HSE06 hybrid DFT predicts that an ultrathin sheet of monoclinic SnGeBi4Te8 [C2/m] (2L) has a calculated band gap of 0.93 eV.
Experimentally, Al0.25In0.75P (alloy, P63mc) has a band gap of 2.05 eV (nanostructure, 300 K, cathodoluminescence). PBE+D4 gives cubic ordered Al0.25In0.75P [P-43m] a calculated band gap of 1.28 eV.
rev-vdW-DF2 predicts that L10 PtPd (110) (13.6-Å-thick slab) has a calculated band gap of 0.00 eV.
DFT (PBE) predicts that rhombohedral VZrC2 (10-10) [R-3m] (4.5-Å-thick slab) has a calculated band gap of 0.00 eV.
HSE06@PBE predicts that monoclinic Al2GaIn2P5 [Cm] has a calculated band gap of 2.21 eV.
When bulk InN (zincblende, F-43m) is measured, the band gap is 0.61 eV (direct). HSE06 hybrid DFT gives cubic indium(III) nitride (110) [F-43m] (7.1-Å-thick slab) a calculated band gap of 1.38 eV.
HSE06@PBE gives orthorhombic barium chloride (001) [Pnma] (4.7-Å-thick slab) a calculated band gap of 7.13 eV.
Experiment gives bulk HfO2 (phase not stated) a band gap of 5.65 eV (300 K). DFT-LDA gives the (100) surface of HfO2 [P42/nmc] (5.4 Å film) a calculated band gap of 2.64 eV.
r2SCAN meta-GGA predicts that an ultrathin sheet of ordered AlTe0.5Se0.5 has a calculated band gap of 2.01 eV.
DFT-LDA predicts that InGaSn4P2 [P-6m2] has a calculated band gap of 0.00 eV.
DFT (PBE) gives orthorhombic Al2CuCo (010) [Cmmm] (9.8-Å-thick slab) a calculated band gap of 0.00 eV.
HSEsol predicts that Zn2PBr [P2] has a calculated band gap of 1.19 eV.
HSE06 hybrid DFT gives rhombohedral Ti3Cd2O8 [R-3m] a calculated band gap of 3.33 eV.
PBE0@PBE predicts that orthorhombic Ge5Si (010) [Imm2] (18.2-Å-thick slab passivated with hydrogen) has a calculated band gap of 1.83 eV.
PBE+D3(BJ) gives an ultrathin sheet of rhombohedral BiAsSe2Te [R3m] (2L) a calculated band gap of 0.53 eV.
Measurements on SiO2 (quartz, P3121) find a band gap of 9.0 eV (approximate). DFT (PBEsol) predicts that α-PbO2-type silicon dioxide has a calculated band gap of 5.59 eV.
When bulk Ga2O3 (α, corundum, R-3c) is measured, the band gap is 5.1 eV. DFT (PBEsol) predicts that corundum-type gallia (0001) (6.7-Å-thick slab) has a calculated band gap of 3.19 eV.
When bulk ZrO2 (tetragonal, P42/nmc) is measured, the band gap is 5.8 eV. HSE06 hybrid DFT predicts that t-zirconium oxide (100) (9.1-Å-thick slab) has a calculated band gap of 4.30 eV.
HSE06 hybrid DFT predicts that orthorhombic SnTiS4 (110) [Imma] (7.6-Å-thick slab) has a calculated band gap of 1.40 eV.
revPBE predicts that hexagonal dinickel germanide (11-20) [P63/mmc] (4.0-Å-thick slab) has a calculated band gap of 0.00 eV.
r2SCAN+rVV10 predicts that orthorhombic ordered WS1.5Te0.5 [Pmn21] has a calculated band gap of 0.79 eV.
r2SCAN+D3(BJ) gives tetragonal Th2O2SeS [P4mm] a calculated band gap of 1.39 eV.
r2SCAN meta-GGA predicts that hexagonal InAlO3 (10-10) [P63/mmc] (8.5-Å-thick slab) has a calculated band gap of 1.91 eV.
HSE06@PBE predicts that monoclinic Bi3SbTe6 [Pm] has a calculated band gap of 0.46 eV.
Measurements on bulk NiSi (Pnma) find a band gap of 0 eV (a metal, no gap). r2SCAN+rVV10 gives B20 nickel monosilicide (001) [P213] (11.2-Å-thick slab) a calculated band gap of 0.00 eV.
DFT (PBE) gives trigonal CSi3 (11-20) [P3m1] (10.1-Å-thick slab) a calculated band gap of 0.00 eV.
HSE06@PBE predicts that monoclinic BaSeS (010) [Cc] (4.8-Å-thick slab) has a calculated band gap of 2.77 eV.
Experiment gives CdF2 (Fm-3m) a band gap of 8.0 eV (cubic fluorite). PBEsol+D3(BJ) predicts that fluorite CdF2 [Fm-3m] has a calculated band gap of 2.71 eV.
As measured, WTe2 (1T') has a band gap of 0.06 eV (monolayer, film, epitaxial, approximate, spin-orbit gap, STS and ARPES). HSE06@PBE gives an ultrathin sheet of 2H-tungsten telluride (3L) a calculated band gap of 1.32 eV.
HSEsol predicts that tetragonal Ga2PN [P-4m2] has a calculated band gap of 0.24 eV.
HSE06 hybrid DFT predicts that trigonal Y3C2Br (11-20) [P-3m1] (7.2-Å-thick slab) has a calculated band gap of 1.00 eV.
In experiments on CsSnCl3 (Pm-3m), the band gap is 2.83 eV (cubic perovskite, powder, 300 K, UV-visible diffuse reflectance). HSE06@PBE predicts that cubic cesium trichlorostannate has a calculated band gap of 1.13 eV.